Simulation summary

Crystal	Symmetry	Case	observed	Method	Remark	Result
Ba₃Ge₂	P4₃2₁2	-	-	PBE+D3(BJ)	-	polycrystalline shear modulus in the Voigt-Reuss-Hill approximation 16.16 GPa; aggregate Young's modulus Y (VRH) 41.10 GPa; elastic modulus C11 49.63 GPa; elastic modulus C12 16.41 GPa; elastic modulus C13 20.15 GPa
PbSe	-	sheet	-	GGA-PBEsol	-	⟨dNN⟩ 2.787 Å; separation of the outermost nuclei along the surface normal 2.825 Å; a-axis lattice constant 4.322 Å; mean bond length between the Pb site and its 5 nearest neighbours 3.003 Å
SiGe₅N₈	Pm	biaxial ε∥ = +1.5%, (001) plane	-	DFT-LDA	-	longest N bond length in the first coordination shell 1.876 Å; (001) out-of-plane strain -1.289 %
Hf2Nb2Mo2C5	Cm	+1.6% biaxial strain in the (001) plane	-	rSCAN	-	computed VBM–CBM gap 0.00 eV
LiZnF3	Pm-3m	-	-	r²SCAN	-	formation energy from the elements -2.29 eV atom⁻¹
HfZr₃O₈	P1	-	-	SevenNet-l3i5 (machine-learned potential)	-	lowest zone-center optical phonon frequency (negative if imaginary) 101.7 cm⁻¹
cesium aluminum hydride	I4̄m2	-	-	MACE-MPA-0 (machine-learned potential)	without LO-TO splitting	highest optical phonon frequency at Γ 1788 cm⁻¹
Cs₅LiS₆	Amm2	-	-	HSE06@PBE	-	computed VBM–CBM gap 2.50 eV
InAlP₂	R3m	biaxial ε∥ = -2%, (0001) plane	-	r²SCAN	-	CBM effective mass 0.36 m_e
calcium chloride	Fm3̄m	-	-	RPBE	doubtful	CBM effective mass 1.29 m_e
D022 vanadium trialuminide	-	-	-	MACE-MPA-0 (machine-learned potential)	-	V/N 14.2 A^3/atom
Zr₂CN	P4/mmm	biaxial ε∥ = -1.2%, (001) plane	-	GGA-PBEsol	-	computed VBM–CBM gap 0.00 eV
BaCaF₂Cl₂	R3̄m	under 1 GPa	-	GGA-PBE	-	a-axis lattice constant 4.166 Å; c-axis length 28.65 Å; crystal density 3.311 g/cc; ⟨dNN⟩ 2.739 Å; minimum first-shell distance around Ca 2.508 Å; longest Ca bond length in the first coordination shell 2.508 Å
Ge₂COS	Cc	biaxial ε∥ = -0.75%, (001) plane	-	GGA-PBE	-	CBM effective mass 0.37 m_e
Nb₂RhGa	Pmmm	-	-	PET-OMat-S (machine-learned potential)	-	B0 173 GPa
Pb₂CaTa₃O₉	P4/mmm	biaxial ε∥ = -0.5%, (001) plane	-	GGA-PBEsol	-	(001) out-of-plane strain 0.276 %
NaMgHI2	P2/m	-	-	PW91	doubtful: it includes the strain energy of another functional's geometry	formation energy from the elements -0.87 eV atom⁻¹
In₃P₂Sb	Imm2	-	In3P2Sb (alloy, F-43m): highest zone-centre phonon = 295 cm⁻¹ (film, room-temperature Raman scattering)	PBE+D3(BJ)	without LO-TO splitting	highest optical phonon frequency at Γ 317 cm⁻¹
TiMo	Cmmm	-	-	r²SCAN	-	V/N 15.9 A^3/atom
Ba₂SrHfTi₂O₉	Cmmm	-	-	GGA-PBE	doubtful	hole effective mass mh* harmonically averaged over directions 1.252 m_e
Sr₃HfTi₂O₉	P3̄m1	-	-	DFT-LDA	-	V/N 12.1 A^3/atom
PtNi3GeSi3	Pm	+3% uniaxial strain along [100]	-	GGA-PBEsol	-	N(E) within ~0.2 eV of EF 0.311 states/eV per atom; strain energy per atom 4.573 meV per atom; σ_uniaxial (tensile > 0) 3.548 GPa
CsNaVO₃	Cmcm	-	-	r²SCAN	-	maximum local spin moment 1.050 Bohr magnetons
SnGeSi₂O₈	P3m1	-	-	r²SCAN	-	CBM effective mass 0.60 m_e